Computed values

LaCu2In (Fm-3m), -4.5% uniaxial strain along [111]; r²SCAN; mean atomic volume: 19.9 A^3/atom; vs observed: unstrained LaCu2In (Fm-3m): volume = 20.04 Å³/atom (diffraction)
NbCrAlC (P63mc); r²SCAN; mean atomic volume: 12.8 A^3/atom
CoP4 (Immm), at 12 GPa; GGA-PBEsol; mean atomic volume: 12.6 A^3/atom
ε-GaTe (P-6m2); r2SCAN+rVV10; mean atomic volume: 30.3 A^3/atom; vs observed: GaTe (C2/m): volume = 29.94 Å³/atom (diffraction)
HfPtTe4 (P2/m); PBE+D3(BJ); mean atomic volume: 26.8 A^3/atom
Zr3Mo2N5 (R-3m); PET-MAD-S 1.6 (machine-learned potential); mean atomic volume: 11.3 A^3/atom
ordered Sn0.75Ge0.25Se (I4/mmm, no. 139); MACE-MPA-0 (machine-learned potential); mean atomic volume: 26.4 A^3/atom
AlN5Sc3Y (R3m, no. 160); GGA-PBEsol; mean atomic volume: 11.2 A^3/atom
Ag2CeGa2 (I4/mmm, no. 139); GGA-PBEsol; mean atomic volume: 19.6 A^3/atom
Cu5IrTi3W (Amm2, no. 38); PET-MAD-S 1.6 (machine-learned potential); mean atomic volume: 13.7 A^3/atom
diaboleite (Cl2CuH4O4Pb2), +1% biaxial strain in the (001) plane; CHGNet 0.3.0 (machine-learned potential); mean atomic volume: 15.4 A^3/atom; vs observed: unstrained Cl2CuH4O4Pb2 (P4mm): volume = 14.63 Å³/atom (diffraction)
ordered SnS0.5Se0.5 (R-3m, no. 166), at 2 GPa; PET-OMat-S (machine-learned potential); mean atomic volume: 25.4 A^3/atom
Ni2Ga3Ge (Fd-3m); GGA-PBE; mean atomic volume: 14.8 A^3/atom
As3In4N (P-43m, no. 215); MACE-MPA-0 (machine-learned potential); mean atomic volume: 25.4 A^3/atom
hexagonal close-packed ruthenium, +1.5% biaxial strain in the (0001) plane; optB86b-vdW; mean atomic volume: 13.8 A^3/atom; vs observed: unstrained Ru (P63/mmc): volume = 13.55 Å³/atom (diffraction)
tantalum pentoxide (Ta2O5) (Cmmm, no. 65); revPBE; mean atomic volume: 14.3 A^3/atom; vs observed: Ta2O5 (Pmmm): volume = 12.73 Å³/atom (diffraction)